First-principles data

AcCs<sub>2</sub>Se<sub>2</sub> (space group R-3m, #166) by r2SCAN -> magnetic moment per atom 0.00 μ_B/atom
HfMnF<sub>6</sub> (space group Fm-3m, #225) by r2SCAN -> heat of formation -3.63 eV/atom
aluminum phosphide (space group Pm-3n, #223) by r2SCAN -> D<sub>calc</sub> 1.90 g/cm3, cohesive energy of the solid 4.04 eV/atom [experiment: AlP (sphalerite, F-43m): density 2.36 g/cm³ (X-ray density); AlP (zincblende, F-43m): cohesive energy 4.21 eV per atom]
Rb2CrBr2Cl2 (space group Cmce) by r2SCAN+rVV10 fit to orders, Monte Carlo -> T<sub>C</sub> (energy-mapping method) 201 K
LaGeBr (space group P-3m1, #164) by vdW-DF-cx -> calculated bandgap energy 0.00 eV
HfMgBa<sub>2</sub>Te<sub>5</sub> (space group Cmc2<sub>1</sub>, #36) by r2SCAN -> average volume per atom 35.6 Å³ per atom
AuFe<sub>3</sub>N (space group Pm-3m, #221) by r2SCAN -> calculated bandgap energy 0.00 eV
ZnPtC<sub>2</sub>N<sub>2</sub> (space group Cmc2<sub>1</sub>, #36) by r2SCAN -> heat of formation 0.08 eV/atom
SiAsH (space group P3m1) by r2SCAN -> D<sub>calc</sub> 2.80 g/cm3, cohesive energy of the solid 3.34 eV/atom
BaPd2As2 (space group I4/mmm) by r2SCAN -> average volume per atom 22.2 Å³ per atom
Co<sub>4</sub>VTiSi<sub>2</sub> (space group P4/mmm, #123) by r2SCAN -> magnetic moment per atom 0.62 μ_B/atom
LuLi<sub>6</sub>P<sub>3</sub> (space group P-3m1, #164) by r2SCAN -> calculated smallest direct gap 1.19 eV
Be<sub>2</sub>PO<sub>4</sub>F (space group P2<sub>1</sub>, #4) by HSE06 -> calculated bandgap energy 8.43 eV
MoAlBa<sub>2</sub>O<sub>6</sub> (space group I4/mmm, #139) by r2SCAN+U -> average volume per atom 12.5 Å³ per atom
Mg3SiTe (space group R3c) by PBE -> heat of formation -0.31 eV/atom
NaLuO2 (space group C2/m) by r2SCAN -> average volume per atom 12.8 Å³ per atom
AgAsO<sub>3</sub> (space group C2/m, #12) by r2SCAN -> average volume per atom 12.2 Å³ per atom [experiment: AgAsO3 (Pca21): volume 13.57 Å³/atom (diffraction)]
GeBrCl (space group P4mm, #99) by rev-vdW-DF2 -> D<sub>calc</sub> 3.47 g/cm3
Mn4Ta2O9 (space group P-3c1) by r2SCAN -> heat of formation -2.52 eV/atom
Ir<sub>4</sub>CeB<sub>4</sub> (space group P4<sub>2</sub>/n, #86) by r2SCAN -> D<sub>calc</sub> 13.58 g/cm3, DOS at E<sub>F</sub> 0.72 per eV per atom
Ir<sub>2</sub>FeKO<sub>8</sub> (space group P2/c, #13) by r2SCAN+U -> heat of formation -1.13 eV/atom
europium(II) phosphate (space group P-3m1, #164) by r2SCAN+rVV10 -> D<sub>calc</sub> 6.20 g/cm3, signed distance to the hull of all other phases (positive above) 70 meV per atom, cohesive energy of the solid 5.94 eV/atom
CsMgAlF6 (space group Imma) by PBE -> average volume per atom 14.8 Å³ per atom
MnCuLiS<sub>2</sub> (space group Fdd2, #43) by r2SCAN -> calculated smallest direct gap 2.23 eV
CuVF6 (space group P-1) by r2SCAN+U -> magnetic moment per atom 0.00 μ_B/atom
VKCs<sub>2</sub>F<sub>6</sub> (space group I4/mmm, #139) by PBE -> heat of formation -2.90 eV/atom
ThCuBa<sub>2</sub>NaSe<sub>5</sub> (space group Cm, #8) by r2SCAN+rVV10 -> average volume per atom 28.3 Å³ per atom
aluminum arsenate (space group Pbcn, #60) by r2SCAN -> bulk modulus B<sub>0</sub> 251 GPa [experiment: AlAsO4 (trigonal, P3121): bulk modulus 36 GPa]
NiK<sub>2</sub>P<sub>2</sub> (space group Pnma, #62) by r2SCAN -> heat of formation -0.57 eV/atom
LaNa<sub>3</sub>Br<sub>6</sub> (space group C2, #5) by r2SCAN+rVV10 -> D<sub>calc</sub> 3.62 g/cm3, signed distance to the hull of all other phases (positive above) 52 meV per atom, cohesive energy of the solid 3.60 eV/atom
CsK4F5 (space group I4/mmm) by r2SCAN -> D<sub>calc</sub> 3.05 g/cm3, signed distance to the hull of all other phases (positive above) 38 meV per atom, cohesive energy of the solid 3.72 eV/atom
PtIrKSb<sub>2</sub> (space group P4/nmm, #129) by r2SCAN -> average volume per atom 25.6 Å³ per atom